Simulation summary

| crystal | space group | case | observed | method | calculated band-gap energy [eV] |
|---|---|---|---|---|---|
| strontium yttrium tantalate (Sr2YTaO6) | R-3 | - | Sr2YTaO6 (P21/c): band gap 4.7 eV (powder, diffuse reflectance) | HSE | 5.43 |
| silicon(IV) oxide (SiO2) | Ama2 | - | SiO2 (amorphous, fused silica): band gap 8.9 eV | r²SCAN0 | 8.68 |
| Mg3S2Te | Cmc2_1 | - | - | HSE | 3.76 |
| Al16Ba5S29 | P1 | - | - | HSEsol | 3.65 |
| CuNaSe | F-43m | - | - | HSE | 1.18 |
| BaIn4Te3 | I4/mcm | - | - | HSE | 0.00 |
| aluminum fluoride oxide (AlOF) | Pmn2_1 | - | - | GGA-PBE | 4.96 |
| Cu3MnNa4O12 | P1 | - | - | r²SCAN | 0.00 |
| mercury monoxide (HgO) | P6_3/mmc | - | HgO (Pnma): band gap 2.15 eV (300 K) | HSE | 0.00 |
| Li3NbO4 | Pnma | - | - | HSE | 6.88 |
| chromium sesquiselenide (Cr2Se3) | R-3c | - | - | HSE | 0.48 |
| BaGa2Se6Si | P1 | - | BaGa2Se6Si (trigonal, R3): band gap 2.88 eV | HSE | 3.04 |
| Sc5ZnGa | R3m | - | - | r²SCAN | 0.00 |
| BeH3Na | Pna2_1 | - | - | HSE | 6.27 |
| CuF8Ta | C2/m | spin-paired calculation | - | r²SCAN | 0.48 |
| FeMnSiV | P4/nmm | - | - | GGA-PBE | 0.00 |
| ordered Sr0.5Ca0.5HfO3 | R3 | - | - | PBE0 | 7.17 |
| La2SeS2 | Pnma | - | - | HSE | 1.47 |
| Ni5CuSiAs2 | Amm2 | - | - | r²SCAN | 0.00 |
| SrH2 | P63/mmc | - | - | r²SCANh | 2.36 |
| Cu2LuS4Sc | Pmc2_1 | start: r²SCAN | - | GW (G0W0@r²SCAN) | 1.77 |
| F2HgTa3Ti2 | C2/m | - | - | r²SCAN+rVV10 | 0.00 |
| BBeCo | Pna2_1 | - | - | HSE | 0.00 |
| CsTlO2 | R3m | - | - | HSE | 2.14 |
| KNi2GeO6 | Cmcm | - | - | r²SCAN+rVV10 | 0.00 |
| GaSeSi | R-3m | - | - | HSE | 1.56 |
| CaCs2Te2 | Ibam | - | - | DD-r²SCANH with spin-orbit coupling | 3.92 |
| FO2V2 | C2/c | - | - | r²SCAN | 0.42 |
| lutetium oxide fluoride (LuOF) | R-3m | - | - | HSE | 6.39 |
| H6IrP3 | R32 | - | - | HSE | 3.35 |
| AsBa6N3 | P6_3/m | - | - | HSE | 0.54 |
| M'-yttrium orthotantalate | - | - | optical gap 5.1 eV (at an unstated temperature, from absorption and luminescence, on a powder) | DD-RSH-CAM with spin-orbit coupling | 6.95 |